DFT results

We ran revPBE on LaOBr (P4/nmm) (remark: it relaxed far from the starting structure) and found that its cell length a is 4.110 angstrom and its lattice parameter c is 11.013 angstrom. Experiment gives it a = 4.14, c = 7.36 Å (PbFCl type).
When wurtzite AgI (geometry: r2SCAN-rVV10) is calculated with r2SCAN0, the calculated direct band gap is 3.48 eV. Experimentally, it has a band gap of 2.8 eV (wurtzite, 300 K).
We ran B3LYP on chalcopyrite LiInTe2 and found that its cell length a is 6.574 angstrom and its lattice parameter c is 12.890 angstrom. When it is measured, a = 6.398, c = 12.46 Å (chalcopyrite).
We ran rev-vdW-DF2 on Na2Ti2Sb2O (I4/mmm) and found that its net magnetic moment μ is 0.00 Bohr magnetons per atom.
When KCN (Pmmn) is calculated with r2SCAN0, the calculated direct band gap is 8.26 eV.
We ran DFT (LDA) on double perovskite Sr2YbNbO6 and found that its cell length a is 5.689 angstrom, its lattice parameter b is 5.769 angstrom, its lattice parameter c is 9.859 angstrom and its unit cell parameter beta is 125.06 deg. Measurements on it find a = 5.79, b = 5.817 Å (295 K, neutron powder diffraction, on the paper's own axes).
When CsTbCdSe3 (Cmcm) is calculated with revPBE, the cell length a is 4.367 angstrom, the lattice parameter b is 16.820 angstrom and the lattice parameter c is 11.373 angstrom. Experiment gives CsTbCdSe3 (Cmcm) a = 4.261, b = 15.832, c = 11.11 Å (153 K, diffraction, on the paper's own axes).
When D024 TiPd3 is calculated with LAK, the cell volume per atom is 15.7 Å³/atom. When TiPd3 (Pm-3m) is measured, the volume is 13.94 Å³/atom (diffraction).
We ran DFT-HSE06 on Ni2SiO4 (Fd-3m) and found that its G_iso is 109 GPa, its Young's modulus of a randomly oriented polycrystal is 282 GPa, its isotropic Poisson's ratio is 0.289, its stiffness matrix element C11 is 369 GPa, its stiffness matrix element C12 is 150 GPa and its stiffness matrix element C13 is 150 GPa. As measured, it has a shear modulus of 106 GPa (spinel, single crystal, 298 K), a C11 of 366 GPa (single crystal, 293 K, Brillouin spectroscopy) and a C12 of 155 GPa (single crystal, 293 K, Brillouin spectroscopy). As measured, Ni2SiO4 (olivine, Pnma) has a Poisson's ratio of 0.29 (single crystal, 298 K, Hill average of single-crystal constants, Brillouin scattering).
We ran B3LYP on L21 Rh2CuSn and found that its formation energy from the elements is -0.42 eV per atom.
When RbClO3 (R3m) is calculated with r2SCAN0, the NAC-corrected ω_max at Γ is 1096 1/cm.
We ran revPBE+D3 on 6H-B Ba3NiSb2O9 and found that its calculated direct band gap is 0.35 eV.